Computed values

1. SrCu₂GeS₄ [P3₂21, No. 154]: DFT (r2SCAN) energy of formation -0.94 eV per atom
2. PbTiO₄ [I4₁md, No. 109]: DFT (r2SCAN) energy of formation -2.07 eV per atom
3. Sc₃Te₂S₂ [C2/m, No. 12]: DFT (r2SCAN) energy of formation -1.79 eV per atom
4. CeRuSiH [P4/nmm, No. 129]: DFT (r2SCAN) energy of formation -0.83 eV per atom
5. Mn₂PdO₆ [C2/m, No. 12]: r²SCAN+U+rVV10 energy of formation -1.34 eV per atom
6. hexagonal diamond Si: DFT (r2SCAN) energy of formation 0.01 eV per atom
7. Fe(H₂PO₂)₃ [R3̄, No. 148]: r²SCAN+rVV10 energy of formation -1.21 eV per atom
8. scheelite-type AgReO₄: DFT (r2SCAN) energy of formation -1.41 eV per atom [measured: formation enthalpy -176 kcal/mol, or -1.27 eV/atom (298 K)]
9. Na2Co(SeO4)2·2H2O [P-1]: r²SCAN+U energy of formation -1.27 eV per atom
10. Na₃Mn(CO₃)(PO₄) [P2₁/m, No. 11]: r²SCAN+U energy of formation -2.25 eV per atom
11. BaZnOS [Cmcm, No. 63]: DFT (r2SCAN) energy of formation -2.05 eV per atom
12. La₂SF₄ [R3̄m, No. 166]: DFT (r2SCAN) energy of formation -4.06 eV per atom
13. Gd(SeO₃)Cl [Pnma, No. 62]: DFT (r2SCAN) energy of formation -2.18 eV per atom
14. Dy₂O₂(SO₄) [C2/c, No. 15]: DFT (r2SCAN) energy of formation -2.98 eV per atom
15. Ca2CoWO6 [P21/c]: r²SCAN+U energy of formation -2.63 eV per atom
16. Hf₂Al₃C₄ [P6₃/mmc, No. 194]: DFT (r2SCAN) energy of formation -0.62 eV per atom
17. CaCr₂F₁₂ [P1̄, No. 2]: r²SCAN+U+rVV10 energy of formation -2.69 eV per atom
18. TiSnO₄ [I4₁md, No. 109]: DFT (r2SCAN) energy of formation -2.55 eV per atom
19. SrSeO4 [P21/c]: DFT (r2SCAN) energy of formation -1.86 eV per atom [measured: formation enthalpy -1143 kJ/mol (298 K)]
20. GdTa₃O₉ [C2/m, No. 12]: DFT (r2SCAN) energy of formation -3.28 eV per atom
21. Ba₂ZnSi₂O₇ [C2/c, No. 15]: DFT (r2SCAN) energy of formation -3.00 eV per atom
22. Ca₂B₂O₅ [P2₁2₁2₁, No. 19]: DFT (r2SCAN) energy of formation -3.07 eV per atom [measured: Ca2B2O5 (phase not stated): formation enthalpy -653.54 kcal/mol (single crystal, 298 K)]
23. hexagonal LaBr3 [P63/m]: r²SCAN+rVV10 energy of formation -2.30 eV per atom [measured: formation enthalpy -904.3 kJ/mol (298.15 K, quoted from Cordfunke and Konings' critical assessment)]
24. Ga₂S₃ [Imm2, No. 44]: DFT (r2SCAN) energy of formation -0.81 eV per atom [measured: Ga2S3 (Cc): formation enthalpy -122.8 kcal/mol (298 K)]
25. YAuSe₂ [Pmn2₁, No. 31]: r²SCAN+rVV10 energy of formation -1.33 eV per atom
26. Ba₂Ti₅O₉ [Pmm2, No. 25]: r²SCAN+U energy of formation -3.08 eV per atom
27. LiCaAlN₂ [P2₁/c, No. 14]: DFT (r2SCAN) energy of formation -1.23 eV per atom
28. Bi4V2O11 [Cm]: DFT (r2SCAN) energy of formation -1.85 eV per atom
29. Sr₆CaHf(BO₃)₆ [R3̄, No. 148]: DFT (r2SCAN) energy of formation -3.14 eV per atom
30. ThSiS [I4/mmm]: DFT (r2SCAN) energy of formation -1.50 eV per atom
31. BiIrO₄ [C2/c, No. 15]: DFT (r2SCAN) energy of formation -1.03 eV per atom
32. Ba2Zr7O16 [R-3]: DFT (r2SCAN) energy of formation -3.65 eV per atom